Simulation summary

crystal; space group; system; theory; remark; min. Eg^dir (G0W0, r2SCAN start) [eV]; difference between the direct and fundamental band gaps (G0W0 from r2SCAN) [eV]; lab value
baddeleyite-type HfO2; -; start: r²SCAN; G0W0 from r2SCAN; -; 6.27; 0.08; smallest direct gap 5.61 eV (monoclinic, powder, 300 K, diffuse reflectance)
CaFe2O4-type Y2SrO4; -; start: r²SCAN; G0W0 from r2SCAN; -; 6.10; 0.00; band gap 6.1 eV (vacuum-ultraviolet reflectance)
cubic TaKO3; -; start: r²SCAN; G0W0 from r2SCAN; -; 4.60; 0.71; smallest direct gap 4.35 eV (single crystal, spectroscopic ellipsometry)
ScAlN2; Pmc21; start: r²SCAN; G0W0 from r2SCAN; -; 4.56; 0.03; -
clinobarylite (Be2BaSi2O7); -; start: r²SCAN; G0W0 from r2SCAN; -; 9.46; 0.36; -
aeschynite-type Ta2CaO6; -; start: r²SCAN; G0W0 from r2SCAN; -; 5.58; 0.00; -
monoclinic ScSr2SbO6; -; start: r²SCAN; G0W0 from r2SCAN; -; 6.57; 0.00; -
Ti2MgCaO6; R3, #146; start: r²SCAN; G0W0 from r2SCAN; -; 5.92; 0.00; -
Lu2O4; C2/m, #12; start: r²SCAN; G0W0 from r2SCAN; -; 6.53; 0.10; -
RhAgS2; P21/m, #11; start: r²SCAN; G0W0 from r2SCAN; -; 1.62; 0.29; -
Sn3O4; P21/c; start: r²SCAN; G0W0 from r2SCAN; -; 3.48; 0.06; -
Sn2TiO6; P42/mnm, #136; start: r²SCAN; G0W0 from r2SCAN; -; 3.97; 0.00; -
Al3LuC3; P63/mmc, #194; start: r²SCAN; G0W0 from r2SCAN; -; 2.02; 1.26; -
Hf3GeO8; I-42m, #121; start: r²SCAN; G0W0 from r2SCAN; -; 7.13; 0.22; -
rhombohedral Bi2Te3; R-3m, #166; start: r²SCAN; G0W0 from r2SCAN; -; 0.89; 0.00; smallest direct gap 0.18 eV
SnZrO4; Cmmm, #65; start: r²SCAN; G0W0 from r2SCAN; -; 4.36; 0.00; -
orthorhombic GeS; Pnma, #62; start: r²SCAN; G0W0 from r2SCAN; -; 1.83; 0.00; smallest direct gap 1.7 eV (single crystal, 20 K, photoreflectance)
alpha-Al2O3; R-3c, #167; start: r²SCAN; G0W0 from r2SCAN; -; 9.64; 0.00; band gap 9.0 eV (sapphire)
K4SCl2; I41/amd, #141; start: r²SCAN; G0W0 from r2SCAN; -; 4.81; 0.08; -
GaInTe3; Cc, #9; start: r²SCAN; G0W0 from r2SCAN; -; 1.64; 0.02; -
Al3InAs4; P-43m, #215; start: r²SCAN; G0W0 from r2SCAN; -; 2.47; 0.03; -
beta-CdP2; P43212; start: r²SCAN; G0W0 from r2SCAN; -; 2.38; 0.17; band gap 2.02 eV (single crystal, 293 K)
β-NaFeO2-type MgSiN2; -; start: r²SCAN; G0W0 from r2SCAN; -; 6.73; 0.45; MgSiN2 (Pna21): smallest direct gap 6.35 eV (film, optical transmittance)
Zr6CoCl15; Im-3m, #229; start: r²SCAN; G0W0 from r2SCAN; -; 2.40; 0.00; -
Nb2Ca3O8; I41/a, #88; start: r²SCAN; G0W0 from r2SCAN; -; 5.91; 0.02; -
PrCsSe2; R-3m, #166; start: r²SCAN; G0W0 from r2SCAN; 4f levels left out; 3.90; 0.53; -
CdBeSi2P4; I-4, #82; start: r²SCAN; G0W0 from r2SCAN; -; 2.25; 0.00; -
HfPbS3; Pnma, #62; start: r²SCAN; G0W0 from r2SCAN; -; 2.07; 0.02; -
Al2GaP3; Cc, #9; start: r²SCAN; G0W0 from r2SCAN; -; 2.94; 0.34; -
NbAcO4; I41/a, #88; -; G0W0 from r2SCAN; -; 6.71; 0.01; -
Ba3SiO5; I4/mcm; start: r²SCAN; G0W0 from r2SCAN; -; 5.76; 0.03; -
alpha-PbF2; Pnma; start: r²SCAN; G0W0 from r2SCAN; -; 7.10; 0.26; PbF2 (cubic, Fm-3m): band gap 5.0 eV